DFT results

Within r2SCAN+D3(BJ), As₃S₂ [C2/m] (remark: doubtful: the cells may differ in a second way, such as a distortion that only some of them made, so their differences needn't come from the stated change) is found to have a volume of 20 Å³ per atom. BaAl₂O₄ [Ama2] was studied in SevenNet-l3i5 (machine-learned potential), where its volume equals 15 Å³ per atom. In the lab, BaAl2O4 (P6322) shows a volume of 14.88 Å³/atom (diffraction). Within r2SCAN meta-GGA, InGa₂YSc₂N₆ [Amm2] is found to have a volume of 14 Å³ per atom. Co₂AlSiGe [Cm] was studied in PET-OMat-S (machine-learned potential), where its volume equals 13 Å³ per atom. Rb2CaZn2Se2S2 [Cm] was studied in r2SCAN meta-GGA, where its volume equals 27 Å³ per atom. Within r2SCAN+D3(BJ), MgAu₂F₈ [C2/m] is found to have a volume of 14 Å³ per atom. Measurements on MgAu2F8 (P21/c) find a volume of 14.02 Å³/atom (diffraction). Pb3S2Se [Immm] was studied in DFT (PBEsol), where its volume equals 27 Å³ per atom. Within rVV10, ordered GaTe₀.₂₅S₀.₇₅ [Cm] is found to have a volume of 25 Å³ per atom. MgCdZnS3 [Imm2] was studied in r2SCAN meta-GGA, where its volume equals 22 Å³ per atom. AgRhAl4Cu4 [P4/m] was studied in DFT-LDA, where its volume equals 13 Å³ per atom. ordered Ag₂HgSnSe₁.₅S₂.₅ [P1] was studied in r2SCAN meta-GGA, where its volume equals 26 Å³ per atom. Within r2SCAN meta-GGA, VNiGa [P6₃/mmc] is found to have a volume of 12 Å³ per atom. Within r2SCAN+rVV10, Ta₄Cr [I4/m] is found to have a volume of 17 Å³ per atom. ZrTi₅BSb₂ [Amm2] was studied in r2SCAN meta-GGA, where its volume equals 17 Å³ per atom. ordered Ba₀.₇₅Sr₀.₂₅O [Amm2] was studied in r2SCAN meta-GGA (remark: doubtful: two programs disagree under PBEsol), where its volume equals 26 Å³ per atom. Within DFT (PBEsol), BaMg₂Sb₂ [P3̄m1] is found to have a volume of 32 Å³ per atom. Experimentally, BaMg2Sb2 (P-3m1) has a volume of 31.92 Å³/atom (diffraction). Within MEAM (force field), Mn₂Fe₂Co [R3̄m] is found to have a volume of 12 Å³ per atom. Within r2SCAN+D3(BJ), Ag₃ClF₅ [Imm2] is found to have a volume of 15 Å³ per atom. Within PET-OMat-S (machine-learned potential), ordered BaNiSi₁.₅Ge₀.₅ [Pm] is found to have a volume of 21 Å³ per atom. Co7Cu2Ag [Amm2] was studied in PET-OMat-S (machine-learned potential), where its volume equals 12 Å³ per atom. RbAg₃Se₂ [C2/m] was studied in PET-OMat-S (machine-learned potential), where its volume equals 26 Å³ per atom. When it is measured, the volume is 24.75 Å³/atom (diffraction). Within HSE06 hybrid DFT, ordered HfZrMo₀.₅W₀.₅Ir [P4̄m2] is found to have a volume of 18 Å³ per atom. CaZn [Pm3̄m] was studied in SevenNet-0 (machine-learned potential), where its volume equals 25 Å³ per atom. HfSi₆C₇ [Imm2] was studied in PET-OMAD-S (machine-learned potential), where its volume equals 11 Å³ per atom.